Computed values

We ran PET-OMAD-S (machine-learned potential) on KInS2 in #119 and found that its lowest optical phonon at the zone centre (negative if imaginary) is 74.69 cm⁻¹, its mean lattice thermal conductivity at 300 K is 2.296 W/(m K), its lattice thermal conductivity across the c axis at 300 K is 3.008 W/(m K), its lattice thermal conductivity along the c axis at 300 K is 0.870 W/(m K) and its mean lattice thermal conductivity at 300 K with a single isotope of each element is 2.309 W/(m K). We ran GGA-PBEsol on Ca3Cd2Al in P4/mmm and found that its lowest optical phonon at the zone centre (negative if imaginary) is 66.50 cm⁻¹. When BN in P-6m2 is calculated with vdW-DF-cx, the lowest optical phonon at the zone centre (negative if imaginary) is 65.95 cm⁻¹. We ran GGA-PBEsol on Sc4InSnC2 in P-6m2 and found that its lowest optical phonon at the zone centre (negative if imaginary) is 58.24 cm⁻¹, its resistivity from phonons at 300 K (in the basal plane) is 16.72 μΩ cm, its resistivity from phonons at 300 K (along c) is 1583 μΩ cm, its electron-phonon coupling constant λ is 0.273 and its electrons' mean free path at 300 K is 8.268 nm. When W7Ag in #12 is calculated with GGA-PBEsol, the lowest optical phonon at the zone centre (negative if imaginary) is 66.54 cm⁻¹, the electron-phonon coupling constant λ is 0.336 and the electrons' mean free path at 300 K is 8.506 nm. When BaBiO2I in #107 is calculated with r²SCAN+D3(BJ), the lowest optical phonon at the zone centre (negative if imaginary) is 57.02 cm⁻¹, the mean electronic relative permittivity is 5.177, the long-wavelength refractive index (mean over directions) is 2.275 and the birefringence (extraordinary less ordinary index) is -0.234. When Y2AlGaW2O12 in P-3 (on the lattice of Sc2AlGaW2O12) is calculated with r²SCAN, the lowest optical phonon at the zone centre (negative if imaginary) is 127.6 cm⁻¹, the mean electronic relative permittivity is 4.541, the long-wavelength refractive index (mean over directions) is 2.131 and the birefringence (extraordinary less ordinary index) is -0.059. We ran PET-OMat-S (machine-learned potential) on Ce3Tl3Se2STe3 in #8 and found that its lowest optical phonon at the zone centre (negative if imaginary) is 31.30 cm⁻¹. We ran GGA-PBEsol on Si in #206 (+1.2% uniaxial strain along [111]) (remark: metallic, and in good metals electrons carry most of the heat; the lattice part leaves out scattering by electrons, so may be too high) and found that its lowest optical phonon at the zone centre (negative if imaginary) is 150.1 cm⁻¹, its mean lattice thermal conductivity at 300 K is 13.93 W/(m K), its lattice thermal conductivity across the c axis at 300 K is 13.80 W/(m K), its lattice thermal conductivity along the c axis at 300 K is 14.18 W/(m K) and its mean lattice thermal conductivity at 300 K with a single isotope of each element is 14.16 W/(m K). As measured, unstrained Si (Ia-3) has a thermal conductivity of 20 W/(m K) (polycrystal, 300 K, measured total). We ran PET-OMAD-S+D3(BJ) (machine-learned potential) on BiSb3Te6 in #8 and found that its lowest optical phonon at the zone centre (negative if imaginary) is 35.64 cm⁻¹. We ran GGA-PBEsol on RuCoAl in Cmcm (-1.6% biaxial strain in the (001) plane) and found that its lowest optical phonon at the zone centre (negative if imaginary) is 15.89 cm⁻¹. When B4 MgSe (+1% biaxial strain in the (0001) plane) is calculated with PBEsol+D3(BJ), the lowest optical phonon at the zone centre (negative if imaginary) is 53.14 cm⁻¹, the mean electronic relative permittivity is 4.736, the long-wavelength refractive index (mean over directions) is 2.176 and the birefringence (extraordinary less ordinary index) is 0.038. Experiment gives unstrained MgSe (rock salt, Fm-3m) a refractive index of 2.44 (at 589 nm). Experiment gives unstrained MgSe (rock-salt, Fm-3m) an electronic permittivity of 5.95. When MgHgS2 in P3m1 is calculated with HSE, the lowest optical phonon at the zone centre (negative if imaginary) is 25.84 cm⁻¹. We ran r²SCAN on AuIn in I41/amd and found that its lowest optical phonon at the zone centre (negative if imaginary) is 25.65 cm⁻¹. When BaPb3Se4 in #65 is calculated with BEEF-vdW, the lowest optical phonon at the zone centre (negative if imaginary) is -35.76 cm⁻¹. We ran MEAM (force field) on A15 V3Pt in #223 (+1.6% biaxial strain in the (001) plane) and found that its lowest optical phonon at the zone centre (negative if imaginary) is 100.6 cm⁻¹.